Calculated properties

- CoPt4 [I4/mmm, No. 139], collinear AFM, moments changing sign from one (001) plane to the next: r2SCAN meta-GGA (remark: doubtful: it includes the strain energy of another functional's geometry) energy relative to the ferromagnetically initialized state -34.13 meV per Co atom
- ordered TaW0.25Mo0.75 [Fmmm, No. 69]: r2SCAN-L (remark: doubtful: it includes the strain energy of another functional's geometry) formation energy per atom -0.2 eV atom⁻¹
- Sc4Pt3Zn [P4/mmm]: r2SCAN meta-GGA volume 18 Å³/atom
- BaMgPH [P4/nmm, No. 129]: SevenNet-0 (machine-learned potential) (remark: without LO-TO splitting) highest optical phonon frequency at Γ 735 cm-1
- La2Ni2O5 [C2/c, No. 15], at p = 2 GPa: DFT (PBEsol) magnetic moment per atom 0.1 μB/atom
- Sr2InBi5 [Cmmm, No. 65], strained +2.25% in shear between [100] and [010]: DFT (PBEsol) calculated E_gap 0.0 eV
- Fe3N [P6322, No. 182], ++−− spin pattern: DFT (PBEsol) mean nearest-neighbour distance 1.877 Å
- Ca2SbTaO6 [R-3], at 6 GPa: DFT (PBEsol) volume 13 Å³/atom
- CrS2 [I-42d]: rev-vdW-DF2 ρ 3.023 g/cm3, mean nearest-neighbour distance 2.172 Å, a-axis length 5.100 Å, c 9.809 Å, min. NN distance for Cr 2.172 Å
- MnCu2Ga [P4/mmm, No. 123]: r2SCAN meta-GGA (remark: not the ground state) formation energy per atom -0.1 eV atom⁻¹
- TaNb5P6 [Amm2, No. 38], -3% biaxial (100) strain at constant perpendicular cell length: SCAN N(E) within ~0.4 eV of E_F 0.246 states/eV per atom
- In2Te [Fmm2], +5.4% shear strain between [100] and [010]: r2SCAN meta-GGA N(E) within ~0.2 eV of E_F 0.289 states/eV per atom, average v_F 7.133 10⁵ m/s, elastic strain energy 6.413 meV atom⁻¹, shear stress 1.142 GPa
- Mn2NiZn3 [P4/mmm, No. 123]: vdW-DF-cx N(E) within ~0.2 eV of E_F 0.660 states/eV per atom, spin polarization P close to the Fermi level -43.43 %, max. atomic spin moment m_s 2.782 μB
- Lu3O [P63/mcm], on the lattice of Sc3O: DFT (PBEsol) C33 215.2 GPa, C44 67.73 GPa, Poisson's ratio (Voigt–Reuss–Hill average) 0.275, polycrystalline longitudinal elastic wave velocity v_l 4.140 km s⁻¹, transverse wave speed c_T in a polycrystalline solid 2.306 km s⁻¹, Debye temperature derived from elastic moduli 293.4 K
- YZr8 [P6/mmm, No. 191]: v2-sregTM calculated E_gap 0.0 eV
- Sc2MnAuC [P4/mmm, No. 123]: DFT-LDA (remark: not the ground state; doubtful) shear modulus (VRH average) 80.40 GPa, Hill Young's modulus E_H 206.7 GPa, C11 299.2 GPa, C12 45.23 GPa, C13 87.35 GPa, C33 445.9 GPa
- SnGeS3 [P-31m]: rVV10 volume 24 Å³/atom [experimental value: SnGeS3 (P21/c): volume = 24.47 Å³/atom (diffraction)]
- Hf3AuN [Pm-3m, No. 221]: OFR2 volume 17 Å³/atom
- ordered Ga0.5Al0.5Se [P-6m2, No. 187]: HSE06+D3 volume 25 Å³/atom
- Ba2FeTaO6 [P4/mmm, No. 123], +1.6% equibiaxial strain in (001): BLYP (remark: not the ground state) magnetic moment per atom 0.4 μB/atom
- Sc4CPb2 [I4/mmm]: OFR2 formation energy per atom -0.7 eV atom⁻¹
- RbClF [I4/mmm]: TPSS (remark: doubtful) directional harmonic mean hole mass ⟨1/m_h*⟩⁻¹ 4.289 m_e
- Ba2BiTaO6 [R-3]: GLLB-SC (remark: doubtful) directional harmonic mean hole mass ⟨1/m_h*⟩⁻¹ 0.468 m_e
- vacancy-ordered double perovskite Rb2PtCl6 [Fm-3m], +1% biaxial strain in the (001) plane: DFT-LDA calculated E_gap 1.7 eV
- CrNi4Au3 [I4/mmm, No. 139]: DFT (PBEsol) magnetic moment per atom 0.4 μB/atom
- ordered ZrNBr0.5I0.5 [Pmm2, No. 25]: rev-vdW-DF2 formation energy per atom -1.8 eV atom⁻¹
- YAl3O6 [R-3, No. 148]: RPA@r2SCAN formation energy per atom -3.3 eV atom⁻¹
- AgAl [P213, No. 198]: DFT (PBEsol) volume 16 Å³/atom [experimental value: AgAl (R-3m): volume = 17.18 Å³/atom (diffraction)]
- Sn3Ge2Si7 [Cm, No. 8], uniaxial strain ∥ [001]: -1.2%: DFT (PBEsol) N(E) within ~0.4 eV of E_F 0.107 states/eV per atom, elastic strain energy 0.715 meV atom⁻¹, σ_uniaxial (tensile > 0) -0.892 GPa
- Fe2WCSn [P4/mmm, No. 123]: DFT-LDA (remark: doubtful: it includes the strain energy of another functional's geometry) formation energy per atom 0.2 eV atom⁻¹
- WMn2Ge [P4/mmm, No. 123], +2.25% equibiaxial strain in (001): r2SCAN meta-GGA volume 13 Å³/atom
- CeTeF [P63/mmc, No. 194]: DFT (PBEsol) spin polarization P close to the Fermi level 97.44 %, max. atomic spin moment m_s 0.884 μB